Computed values

ReSSe (space group P3m1) | rev-vdW-DF2 | atomic volume 18.7 Å^3/atom
Cu3AgNb4O12 (space group P1), at 5 GPa | PET-OMat-S (machine-learned potential) | atomic volume 11.4 Å^3/atom
AgAlMgSe3 (space group Cm), -2% uniaxial strain parallel to [010] | PET-OMat-S (machine-learned potential) | atomic volume 25.7 Å^3/atom
Ge4Ni3Pt (space group Pm), +4.5% uniaxial strain parallel to [010] | r²SCAN | atomic volume 14.3 Å^3/atom
Mg3S5SeZn3 (space group P1), -2.4% uniaxial strain parallel to [100] | GGA-PBEsol | atomic volume 21.2 Å^3/atom
Ni2AuIn (space group P4/mmm) | PET-OMat-S (machine-learned potential) | atomic volume 14.9 Å^3/atom
Sn3Zn3SeTe5 (space group P2/m) | PET-OMAD-S (machine-learned potential) | atomic volume 25.7 Å^3/atom
CMoNZr (space group P3m1) | r²SCAN | atomic volume 11.6 Å^3/atom
Co6GeNi (space group P-6m2), -1.5% equibiaxial strain in (0001) | SevenNet-l3i5 (machine-learned potential) | atomic volume 11.0 Å^3/atom
BMg2N3Zn (space group P6_3/mmc), -2.25% equibiaxial strain in (0001) | PET-OMat-S (machine-learned potential) | atomic volume 12.0 Å^3/atom
GeIr2Zn (space group Fm-3m) | GGA-PBEsol | atomic volume 13.7 Å^3/atom
IrSn8 (space group P-62m) | vdW-DF2 | atomic volume 31.4 Å^3/atom
F2O2Pd (space group P-1), +2.4% equibiaxial strain in (100) | rev-vdW-DF2 | atomic volume 13.1 Å^3/atom
Al6NiRu5 (space group Cmmm) | GGA-PBEsol | atomic volume 13.0 Å^3/atom
P4S9 (space group P21/c), +2% uniaxial strain along [100] | r2SCAN+D4 | atomic volume 25.4 Å^3/atom [measured: unstrained P4S9 (P21/c): volume 25.03 Å³/atom (diffraction)]
GaLiNiPt (space group F-43m) | LDA | atomic volume 12.0 Å^3/atom
C2CoMn (space group Pm) | GGA-PBEsol | atomic volume 7.8 Å^3/atom
CoCuO4 (space group I4_1md) | r²SCAN | atomic volume 9.0 Å^3/atom
IrPt5 (space group C2/m), at a pressure of 16 GPa | PET-MAD-S 1.6 (machine-learned potential) | atomic volume 14.3 Å^3/atom
zinc telluride (space group P6_422), -3% equibiaxial strain in (10-10) | GGA-PBEsol | atomic volume 24.2 Å^3/atom [measured: unstrained ZnTe (F-43m): volume 28.08 Å³/atom (diffraction)]
Eu2Pt (space group Fm-3m) | GGA-PBEsol | atomic volume 28.4 Å^3/atom
spinel magnesium orthosilicate | TPSS | atomic volume 9.5 Å^3/atom [measured: volume 9.36 Å³/atom (diffraction)]
C5CuFeN6O (space group I4mm), +1.6% equibiaxial strain in (110) | MACE-MPA-0 (machine-learned potential) | atomic volume 20.3 Å^3/atom
cubic perovskite F3NiTl (space group Pm-3m), +1% equibiaxial strain in (110) | r²SCAN | atomic volume 13.7 Å^3/atom
Cu9FeTi2 (space group P4/mmm) | HSE (remark: doubtful: it relaxed to a cell whose proportions differ from the given one's by over 8%) | atomic volume 13.3 Å^3/atom
AsBa2N4V (space group P4mm) | GGA-PBEsol | atomic volume 15.5 Å^3/atom
Sr4Sb2O (space group I4mm) | SCAN | atomic volume 30.7 Å^3/atom
Ir2P2Sr (space group I4/mmm) | SG4 | atomic volume 18.1 Å^3/atom
ordered Cd0.25Hg0.25Zn0.5Te (space group Pm), +2.4% equibiaxial strain in (001) | r²SCAN | atomic volume 32.8 Å^3/atom
AlAs6BGa4 (space group P3m1), -2% equibiaxial strain in (11-20) | GGA-PBEsol | atomic volume 20.9 Å^3/atom
nickel dioxide (space group Fm-3m) | r2SCAN+rVV10 | atomic volume 8.4 Å^3/atom
AlBa6BiSb (space group P-6) | r²SCAN | atomic volume 43.8 Å^3/atom